crystal  space group  functional  V/N [Å³ per atom]  experiment
FeB-type HfSi  -  GGA-PBEsol  16.7  volume 16.97 Å³/atom (diffraction)
MoO$_3$  P6/mmm  r²SCAN+rVV10  14.8  MoO3 (Pnma): volume 12.68 Å³/atom (293 K, diffraction)
LiNbO3-type MgTiO$_3$  -  GGA-PBE  10.6  MgTiO3 (R-3): volume 10.25 Å³/atom (diffraction)
V$_6$SnSi  Pm$\bar{3}$  GGA-PBE  14.1  -
SSb8SeTe10  P-1  PBE+D3(BJ)  30.3  -
HgTe  F-43m  PET-MAD-S 1.6 (machine-learned potential)  35.6  volume 34.01 Å³/atom (diffraction)
Sc$_3$Al$_2$N$_5$  I4/mmm  GGA-PBEsol  10.2  -
In$_2$GaAs$_3$  I$\bar{4}$m2  PET-OMat-S (machine-learned potential)  27.7  -